DFT results

* ordered Sn0.2Si0.8 (No. 74): GGA-PBEsol computed VBM–CBM gap 0.00 eV
* Lu2O3 (Pnma): r2SCAN+D3(BJ)-ATM computed VBM–CBM gap 3.29 eV; vs measured: Lu2O3 (cubic, Ia-3): band gap = 5.8 eV
* InPS4 (No. 82), uniaxial strain ∥ [001]: +0.5%: TM computed VBM–CBM gap 2.53 eV; vs measured: unstrained InPS4 (I-4): band gap = 3.44 eV
* RhV (No. 10), +2% equibiaxial strain in (001), other strain components zero: DFT-LDA computed VBM–CBM gap 0.00 eV
* cobalt digermanide (No. 64): MN12-SX computed VBM–CBM gap 0.00 eV; vs measured: CoGe2 (phase not stated): band gap = 0 eV (metallic, no gap)
* Ca4PSbBr2 (P2/m): r2SCAN+SOC computed VBM–CBM gap 1.24 eV
* A15 IrV3, biaxially strained by +3.6% in the (111) plane: HSE computed VBM–CBM gap 0.00 eV; vs measured: unstrained IrV3 (A15, Pm-3n): band gap = 0 eV (a metal, no gap)
* AlGa2P3 (No. 156): GGA-PBEsol computed VBM–CBM gap 1.45 eV
* GaInS3 (No. 36): HSE12+SOC computed VBM–CBM gap 3.10 eV; vs measured: GaInS3 (P61): band gap = 2.73 eV (imaging spectroscopic ellipsometry)
* Rb2TiF4Cl2 (C2/m): HSE computed VBM–CBM gap 4.98 eV
* BiY3O7 (No. 63): GW (G0W0 from HSE06) computed VBM–CBM gap 3.65 eV
* BiGaBa2O6 (No. 225): B1WC computed VBM–CBM gap 0.55 eV
* AlLuIn2S6 (No. 146): HSE computed VBM–CBM gap 2.51 eV
* AlInWO6 (P312), +2% biaxial strain in the (10-10) plane: r²SCAN computed VBM–CBM gap 2.67 eV
* Mg2HgZn5Se8 (P3m1), +3% uniaxial strain along [11-20]: DD-RSH-CAM computed VBM–CBM gap 1.95 eV
* SnSr4GeO8 (No. 12): RS-DDH computed VBM–CBM gap 5.45 eV
* ZnMg5Se2Te4 (No. 156): GGA-PBEsol computed VBM–CBM gap 1.44 eV
* Mo4W2TaHf (No. 123): optPBE-vdW computed VBM–CBM gap 0.00 eV
* manganese thiochromite (No. 2), same cell size and shape as MnCr2Se4: HSEsol (remark: doubtful) computed VBM–CBM gap 2.15 eV
* GaCuSeTe (No. 24), +2.4% equibiaxial strain in (100), other strain components zero: r2SCAN+rVV10+SOC computed VBM–CBM gap 0.24 eV; vs measured: GaCuSeTe (I-42d): band gap = 1.5 eV (film, optical transmittance and reflectance)
* Se5S3 (No. 1): HSE06+D3 computed VBM–CBM gap 2.46 eV
* PdNb2 (No. 129), external pressure of 2 GPa: HSE computed VBM–CBM gap 0.00 eV
* Hf2NaN3 (No. 164): DSH computed VBM–CBM gap 3.24 eV
* GaZn2Rh4Hf (No. 123): HSE computed VBM–CBM gap 0.00 eV